Computed values

| crystal | symmetry | system | theory | remark | result | experiment |
|---|---|---|---|---|---|---|
| ordered ScTa₀.₅Nb₀.₅O₄ | P2, no. 3 | - | PBE | - | Hill shear modulus 67.84 GPa; modulus of elasticity (Hill average) 179.8 GPa; VRH Poisson's ratio 0.325; polycrystalline P-wave velocity 6.771 km s⁻¹; S-wave velocity of the polycrystalline material 3.445 km s⁻¹; θ_D from elastic constants 503.4 K | - |
| ordered NbWS₃.₅Se₀.₅ | P3m1, no. 156 | neutral W on the Nb site (next to 6 S), calculated in a cell of 36 atoms | GFN1-xTB (tight binding) | doubtful: the average over energy may be far from the value at the Fermi level itself, and can even change the other way | mean density of states in a window of roughly ±0.4 eV centred on E_F 0.483 states/eV per atom | - |
| TaWMoP₃ (010) surface | Amm2, no. 38 | 4.9 Å thick layer | r2SCAN | doubtful: it includes the strain energy of another functional's geometry | E_surf 2.40 J/m2 | - |
| orthorhombic ZnSb | Pbca | (010) surface, 7.7 Å film | PBEsol | - | valence band maximum below the vacuum level 4.48 eV | - |
| pyrite PdSe₂ (010) surface | - | 9.5 Å thick layer | PBEsol | - | WF 4.81 eV | PdSe2 (puckered pentagonal layered, Pbca): work function = 4.88 eV (film, 20 layers, Kelvin probe force microscopy) |
| CuH (101̄0) surface | P6₃mc, no. 186 | 12.2 Å thick layer | PBE | - | calculated minimum direct band gap 1.132 eV | - |
| ordered ZrS₀.₅SeTe₀.₅ | P3m1, no. 156 | Bi at the Se position (site 4 of 4), 1 of 12 replaced | r²SCAN+D3(BJ) | - | lattice constant a 3.749 Å; unit-cell parameter c 25.87 Å; ⟨d_NN⟩ (dopant site, 3-fold coordination) 2.975 Å; lattice volume change on a per-atom basis 0.260 % | - |
| MgHfTa₂O₈ | C2, no. 5 | neutral Ta monovacancy (site 1 of 2), calculated in a cell of 24 atoms | PW91 | - | net spin magnetization integrated over the cell 5 μB; max. atomic spin moment m_s 1.111 μB | - |
| CuAuAgSn | F4̄3m, no. 216 | - | optB88-vdW | doubtful: it includes the strain energy of another functional's geometry | mixing energy relative to Cu₂AgSn and Au₂AgSn in the Fm3̄m structure 25.01 meV/atom | - |
| ScBi3Sb4Se4Te8 | - | sheet | PBE | doubtful | valence band maximum below the vacuum level 5.33 eV | - |
| alpha-Bi2Pd | C2/m | (010) surface, 8.7 Å film | PBE | - | E_surf 0.59 J/m2 | - |
| CoNiPd2Ge2Si2 | Pm | - | PBE | - | formation enthalpy -0.39 eV atom⁻¹ | - |
| C5Si7 | P3m1 | H substituting for C (site 5 of 5), 5% H | PBEsol | doubtful: the cells may differ in a second way, such as a distortion that only some of them made, so their differences needn't come from the stated change | mean density of states in a window of roughly ±0.4 eV centred on E_F 0.164 states/eV per atom | - |
| Ge₂N₂O (010) surface | Cmc2₁, no. 36 | 11.7 Å thick layer | MACE-MPA-0 (machine-learned potential) | - | E_surf 1.44 J/m2 | - |
| NaSbSeTe | R3m, no. 160 | - | LDA | doubtful | harmonic mean of the directional hole effective masses 0.463 m_0 | - |
| rock-salt PbTe (001) surface | - | 16.1 Å thick layer | MACE-MPA-0 (machine-learned potential) | - | E_surf 0.16 J/m2 | - |
| rhombohedral BiFeO₃ | - | Si at the Bi position, 1 of 6 replaced | PBEsol | - | calculated widest band gap in the vicinity of the Fermi level 0.328 eV; calculated HOMO-LUMO gap 0.029 eV | - |
| Fe2P-type Pt₂Ge | - | - | PBE | - | formation enthalpy -0.35 eV atom⁻¹ | - |
| ordered Ge₀.₂₅Si₀.₇₅ (001) surface | P2/m, no. 10 | H-terminated 20.1 Å slab | PBE | - | valence band maximum below the vacuum level 4.24 eV | - |
| NaCu₂ | Fd3̄m, no. 227 | Zn at the Cu position, 1 of 16 replaced | PET-OMat-S (machine-learned potential) | - | substitution energy E_sub -0.27 eV | - |
| ordered In₀.₅Al₀.₅P₀.₅As₀.₅ | R3m, no. 160 | Si at the In position, 1 of 7 replaced | PET-OMat-S (machine-learned potential) | - | substitution energy E_sub 0.22 eV | - |
| LiHg₃ (0001) surface | P6₃/mmc, no. 194 | 7.2 Å thick layer | PBEsol | - | E_surf 0.51 J/m2 | - |
| PdTeSe | P3m1 | neutral Te vacancy, 27-atom cell, from the pure elements | r2SCAN | doubtful: it includes the strain energy of another functional's geometry | formation enthalpy 1.35 eV | - |
| In₂Ga₄AsSb₅ | Pm, no. 6 | Sn at the Sb position (site 4 of 5), Sn doping level: 10% | PW91 | - | mean density of states in a window of roughly ±0.4 eV centred on E_F 0.120 states/eV per atom | - |